Simulation summary

Zn2Cu15Ca2 (R-3m) by r2SCAN meta-GGA → net magnetic moment μ 0.00 Bohr magnetons per atom
Sn2Co (I4/mcm) by r2SCAN meta-GGA → bandwidth of hyperbolic dispersion 0.00 eV, metric chroma (C*) 3, CIE 1976 lightness (L*) 77, a* (redness/greenness) 2, CIE b* -1, minimum principal-axis plasma energy ħω_p,min 3.73 eV
In3Te2 (R-3m) by r2SCAN meta-GGA → incompressibility 33 GPa
Pd6La2Sb (R-3m) by r2SCAN meta-GGA → volume per atom 20.2 A^3/atom
(0001)-oriented Sn2KRbO3 surface (R-3m) by r2SCAN+rVV10 → surface energy γ 0.38 J/m²
Ga4SrSe7 (Pmn2_1) by strained cells' stresses (r2SCAN+rVV10) → input longitudinal modulus for the AMSET calculation 40 GPa
barite (BaSO4), (001) facet by r2SCAN+rVV10 → surface energy γ 0.54 J/m²
tetragonal SnP by derived from Eliashberg theory (on r2SCAN's linear response, with PBEsol's spin-orbit correction) → depairing current density J_d of the defect-free crystal 1.18 MA/cm²
CdAu2O4 (I41/a) by r2SCAN+U → formation enthalpy -0.67 eV atom⁻¹
Ti2P (Pnma) by r2SCAN meta-GGA → volume per atom 14.7 A^3/atom; vs observed: Ti2P (P-62m): volume 14.75 Å³/atom (diffraction)
(112)-oriented CoMn2Ge surface (Imm2) by r2SCAN meta-GGA → surface energy γ 1.20 J/m²
GeO2 (I-43m) by r2SCAN meta-GGA → formation enthalpy -1.72 eV atom⁻¹; vs observed: GeO2 (P3121): formation enthalpy -550 kJ/mol (298 K, thermochemical tables)
InZn2CuSe4 (I-42m) by full matrix elements in PBEsol, on HSE06's bands → μ_e from full e–ph matrix elements 1800 cm²/Vs
YU2Ni9 (R-3m) by r2SCAN meta-GGA → rigidity modulus 64 GPa, Young's modulus (Y) 170 GPa
Ta2Ni3S8 (Pbam) by GLLB-SC → calculated minimum direct gap minus fundamental gap from GLLB-SC 0.09 eV
rock-salt CdS (Fm-3m), temperature: 600, bands: hse06, carriers: holes, doping: 21 by AMSET (r2SCAN's bands fitted to HSE06's, with spin-orbit coupling) → AMSET-calculated thermoelectric power for 10²¹ holes/cm³ at 600 K 197 μV/K, AMSET-calculated p-type power factor maximized over carrier concentration at 600 K 291.8 μW/(cm K²), doping-optimised p-type AMSET power factor along the most favourable axis at 600 K 291.8 μW/(cm K²), best-to-worst-axis S²σ ratio at 600 K from AMSET, at the hole concentration that maximises the best-axis S²σ 1.0, peak p-type ZT at 600 K with an assumed lattice thermal conductivity 3.61
AlV2C MAX phase (P6_3/mmc), element: C by a learned potential, harmonic, on a structure that the potential relaxed and DFT didn't → lowest zone-center optical phonon frequency (MLIP, imaginary shown as negative) 113 cm-1, highest Γ-point phonon frequency without LO-TO splitting (machine-learning potential) 710 cm-1, lowest cell-doubling zone-boundary phonon frequency (MLIP, imaginary modes shown as negative) 71 cm-1, most negative phonon frequency (MLIP, 0 if no imaginary modes) 0 cm-1, maximum phonon frequency (machine-learning potential) 726 cm-1, average phonon frequency from a machine-learning interatomic potential 379 cm-1
IrErGe2 (Immm) by r2SCAN meta-GGA → rigidity modulus 58 GPa, Young's modulus (Y) 153 GPa
Ti4SrO9 (Pmmn) by r2SCAN meta-GGA → volume per atom 12.4 A^3/atom
alpha-GeSe by evGW0 → calculated band gap 1.57 eV; vs observed: band gap 1.1 eV (orthorhombic distorted rocksalt)
delafossite CuRhO2 (R-3m) by HSE06 hybrid DFT → calculated band gap 2.25 eV; vs observed: optical gap 1.9 eV (roughly, at an unstated temperature, by diffuse reflectance, on a powder)
TaTiSbO6 (Cc) by r2SCANh (remark: without LO-TO splitting) → highest-frequency Γ mode without LO–TO splitting 921 cm-1
ordered GeTe0.5Se0.5 (R-3m) by HSE06 hybrid DFT → calculated band gap 0.53 eV
FeBi3O7 (P2_1) by r2SCAN+U → density 8.61 g/cm^3, energy relative to the most stable decomposition products 63 meV per atom
(010)-oriented Sc5SbTe5 surface (C2/m) by r2SCAN meta-GGA → electron work function 3.76 eV
ScHfRh2 (Fm-3m) by r2SCAN meta-GGA → density 10.54 g/cm^3, energy relative to the most stable decomposition products 23 meV per atom, Fermi-level density of states 0.78 per eV per atom
Al2Sr3O6 (I4/mmm) by r2SCAN+rVV10 → incompressibility 138 GPa
ordered Mg0.75Zn0.25O (Pm-3m) by HSE06 hybrid DFT → aa component of the lattice thermal conductivity tensor at 300 K (phonon Boltzmann equation, DFT-HSE06) 22.13 W/mK, BTE-calculated LTC along the b axis at 300 K using HSE06 22.13 W/mK, lattice thermal conductivity along the c axis at 300 K (BTE, HSE06) 22.13 W/mK, thermal-conductivity-weighted median phonon mean free path at 300 K from HSE06 BTE calculations 141.6 nm, average isotopically pure lattice thermal conductivity at 300 K (BTE, HSE06) 22.90 W/mK, relative contribution of four-phonon processes to the scattering of heat-carrying modes at 300 K, from the Boltzmann transport equation with HSE06 8.3 %
(01-12)-oriented Mn12Ge5 surface (R32) by r2SCAN meta-GGA → surface energy γ 1.34 J/m²
Mg3P2 (Ia-3) by r2SCAN+rVV10 → rigidity modulus 35 GPa, Young's modulus (Y) 89 GPa
wurtzite MgSe (P6_3mc) by G0W0 from r2SCAN (with r2SCAN's spin-orbit coupling added) → calculated spin-orbit-corrected G0W0 minimum direct gap 4.51 eV, calculated minimum direct gap minus fundamental gap from G0W0 with spin-orbit coupling 0.00 eV
(023)-oriented ThK5F9 surface (Cmc2_1) by r2SCAN+rVV10 → surface energy γ 0.47 J/m²